HSE06 predicts that ZrPbO3 (No. 55) has a calculated band gap of 3.86 eV.

HSE06 gives CoTeO4 (No. 14) a calculated band gap of 2.15 eV. As measured, it has a band gap of 2.42 eV (dirutile-type monoclinic, optical absorption spectroscopy).

HSE06 gives Li4Ge5O12 (No. 2) a calculated band gap of 5.12 eV.

HSE06 predicts that SnMgBi2O6 (No. 146) has a calculated band gap of 4.24 eV.

HSE06 gives Sn7Ge16WO48 (No. 5) a calculated band gap of 1.04 eV.

HSE06 gives V2NiO6 (No. 2) a calculated band gap of 3.16 eV.

HSE06 predicts that ScLuO2I2 (No. 12) has a calculated band gap of 3.50 eV.

HSE06 predicts that In7GaTe4Se16 (I-4) has a calculated band gap of 2.10 eV.

HSE06 gives ZnMnF6 (R-3) a calculated band gap of 4.86 eV.

r2SCAN gives ErCoC2 (Amm2) (remark: 4f levels left out) a calculated band gap of 0.00 eV.

HSE06 gives CaAs2P (No. 2) a calculated band gap of 0.00 eV.

r2SCAN+D4 gives PtTaTe5 (No. 51) a calculated band gap of 0.00 eV.

HSE06 gives tetragonal scheelite VBiO4 a calculated band gap of 3.29 eV.

HSE06 gives Fe2(C2H10N2)(SO4)2F2·2H2O (P-1) a calculated band gap of 4.38 eV.

HSE06 predicts that InRhO3 (Pnma) has a calculated band gap of 2.19 eV.

HSE06 gives pyrochlore Lu2V2O7 (Fd-3m) a calculated band gap of 2.09 eV.

r2SCAN predicts that GaNaP (No. 12) has a calculated band gap of 0.77 eV.

HSE06 gives defect chalcopyrite CdAl2Te4 (I-4) a calculated band gap of 2.58 eV.

an optimally tuned hybrid gives Sc2CaO4 (No. 62) a calculated band gap of 6.04 eV.

r2SCAN predicts that Cu2SiSe3 (No. 9) has a calculated band gap of 0.68 eV.

HSE06 predicts that MgSc2S4 (Fd-3m) has a calculated band gap of 2.63 eV. Measurements on it find a band gap of 3.0 eV (powder, 300 K, optical).

GW (G0W0 from r2SCAN) gives CdSiN2 (No. 33) (start: r²SCAN) a calculated band gap of 3.02 eV.

DD-r2SCANH with spin-orbit coupling predicts that Zr3Ba2S8 (No. 12) has a calculated band gap of 2.82 eV.

HSE06 gives Sb2Te2S (No. 62) a calculated band gap of 0.66 eV.

GW (G0W0 from r2SCAN) gives 3C-SiC a calculated band gap of 2.57 eV. Experiment gives it a band gap of 2.2 eV (3C, bulk).

r2SCAN gives GaCu2Y3 (No. 164) a calculated band gap of 0.00 eV.

DD-r2SCANH with spin-orbit coupling predicts that Al2AsP (No. 115) has a calculated band gap of 2.12 eV.

r2SCAN gives AlMg30CuO32 (No. 123) a calculated band gap of 1.96 eV.

r2SCAN gives Zn15Mg2Sm2 (No. 166) (remark: 4f levels left out) a calculated band gap of 0.00 eV.

HSE06 gives SrLiP (No. 194) a calculated band gap of 2.06 eV.

HSE06 gives MgGa(HPO4)(PO4)·2H2O (No. 4) a calculated band gap of 6.58 eV.

DD-RSH-CAM predicts that theta-Al2O3 has a calculated band gap of 8.72 eV. Experimentally, it has a band gap of 7.4 eV (θ).